Simulation summary

Q: What does PBE0 give for Rb2PoF6 (I4/m)?
A: The calculated band-gap energy is 7.05 eV.

Q: What does r2SCAN give for Na5Mo3S8 (R3m)?
A: The ΔEf is -1.04 eV per atom.

Task: estimate the PBE result for BaBe2As2 (I4/mmm).
Answer: crystallographic density Dx 5.10 g/cm³, E_hull (compound itself excluded from the hull) -121 meV/atom and cohesive energy per atom 3.68 eV per atom

Task: estimate the r2SCAN result for KNiSnO4 (C2/m).
Answer: crystallographic density Dx 4.63 g/cm³, E_hull (compound itself excluded from the hull) 25 meV/atom and cohesive energy per atom 4.46 eV per atom

Q: What does r2SCAN+D4 give for IF3 (Pnma)?
A: The crystallographic density Dx is 4.54 g/cm³ and the E_hull (compound itself excluded from the hull) is 105 meV/atom.

When PtS2 (P-3m1) is measured, the volume is 18.26 Å³/atom (diffraction).
Task: estimate the r2SCAN+rVV10 result for PtS2 (Fd-3m).
Answer: V/N 20.4 A^3/atom

Task: estimate the vdW-DF-cx result for Cu3NbSe4 (P-42m).
Answer: V/N 21.1 A^3/atom

Q: What does r2SCAN give for Ra2MnCl6 (R-3)?
A: The crystallographic density Dx is 4.78 g/cm³, the E_hull (compound itself excluded from the hull) is 21 meV/atom and the cohesive energy per atom is 4.00 eV per atom.